trigonal RuHfN2 (space group P-3m1) by AM05 -> density of states at the Fermi level 0.772 states/eV per atom, avg. Fermi velocity v_F 2.091 10⁵ m/s
PtZrSn2S4Se4, atomically thin sheet, +1.5% uniaxial strain in its plane, at right angles to a shortest lattice vector by r2SCAN -> unit-cell parameter a 7.363 angstrom, unit-cell parameter b 13.11 angstrom, average nearest-neighbor distance 2.537 angstrom, vertical height h between the lowest and highest atoms 3.272 angstrom, minimum distance from Se to its nearest neighbors 2.529 angstrom, maximum first-shell Se–neighbour separation r_max 2.708 angstrom
orthorhombic Ti2LaNaO6 (space group Imm2) by MACE-MPA-0 (machine-learned potential) -> mean atomic volume 12 Å³/atom
Pb2HfTiO6 (space group R3m) by r2SCAN -> orientationally averaged effective hole mass (harmonic average) 0.607 m_e
delta′-NbN (space group P63/mmc), +1% biaxial strain in the (0001) plane, other dimensions held by PBEsol -> average nearest-neighbor distance 2.206 angstrom, minimum distance from Nb to its nearest neighbors 2.206 angstrom, maximum first-shell Nb–neighbour separation r_max 2.206 angstrom
orthorhombic AlAgOSe (space group Pmm2) by r2SCAN+D4 -> density of states N(E) averaged over approximately E_F ± 0.2 eV 0.124 states/eV per atom
Sm3Co2In9 (space group C2/m) by PBE -> mean atomic volume 23 Å³/atom
orthorhombic W3V2TiN6 (space group Imm2) by r2SCAN -> density of states N(E) averaged over approximately E_F ± 0.4 eV 0.357 states/eV per atom
monoclinic NiLiO2 (space group C2/m) by PBEsol -> net magnetic moment μ 0.2 μB/atom
orthorhombic Sn3SrBa2O9 (space group Cmmm) by PBEsol -> formation energy per atom -2.3 eV/atom
CdZn3O4 (space group I-42m) by PBE+D4 -> theoretical energy gap 0.3 eV; vs experiment: CdZn3O4 (alloy, P63mc): band gap = 2.46 eV (film, near-band-edge luminescence)
Sb2Se3, sheet by PET-OMAD-S (machine-learned potential) -> lowest optical phonon frequency at Γ (imaginary shown as negative) 48.84 cm^-1
tetragonal CuPtZr2 (space group P4/mmm) by PBEsol -> unit-cell parameter a 3.311 angstrom, cell parameter along the c axis 6.379 angstrom, mass density 10.48 g/cm3, average nearest-neighbor distance 2.823 angstrom
monoclinic SnZrS4 (space group P2/m), -2% uniaxial strain along [001] by PET-OMAD-S+D3(BJ) (machine-learned potential) -> lowest optical phonon frequency at Γ (imaginary shown as negative) 56.10 cm^-1
zinc blende MgTe by r2SCANh -> theoretical minimum direct band gap 3.624 eV; vs experiment: band gap = 3.6 eV
rhombohedral In3BiSe2Te4 (space group R3m) by optB88-vdW (remark: doubtful: it includes the strain energy of another functional's geometry) -> formation energy per atom -0.3 eV/atom
tetragonal VTiO4 (space group I-4m2), +3.6% uniaxial strain along [001], other dimensions held by PBE -> density of states N(E) averaged over approximately E_F ± 0.2 eV 0.580 states/eV per atom, spin polarisation of the electronic states near the Fermi level 98.36 %, maximum site-projected spin moment 0.812 Bohr magnetons, uniaxial normal stress (compression negative) 5.993 GPa
sulvanite-type TaCu3S4 by PET-OMAD-S (machine-learned potential) (remark: without LO-TO splitting) -> highest optical phonon frequency at Γ 410 cm^-1; vs experiment: TaCu3S4 (P-43m): highest zone-centre phonon = 413 cm⁻¹ (nanostructure, Raman)
hexagonal ordered W0.75Mo0.25Se2 (space group P-6m2) by rVV10 -> formation energy per atom -0.5 eV/atom
alpha-SnWO4 by PBEsol -> unit-cell parameter a 5.579 angstrom, unit-cell parameter b 11.74 angstrom, cell parameter along the c axis 4.981 angstrom, mass density 7.459 g/cm3, average nearest-neighbor distance 1.912 angstrom; vs experiment: a = 5.627, b = 11.649, c = 4.997 Å (diffraction, on the paper's own axes)
ScTaO2 (space group Pnnm), +1% biaxial strain in the (100) plane by PBEsol -> mean atomic volume 11 Å³/atom
tetragonal PbSnLi2I6 (space group P4/m) by PET-OMAD-S (machine-learned potential) -> mean atomic volume 42 Å³/atom
monoclinic ordered AlP0.5As0.5 (space group Pm), +1.6% uniaxial strain along [010] by HSE06@PBE -> theoretical minimum direct band gap 1.993 eV
orthorhombic ordered AlP0.4As0.4Sb0.2 (space group Imm2) by SevenNet-l3i5+D3(BJ) (machine-learned potential) -> lowest optical phonon frequency at Γ (imaginary shown as negative) 61.66 cm^-1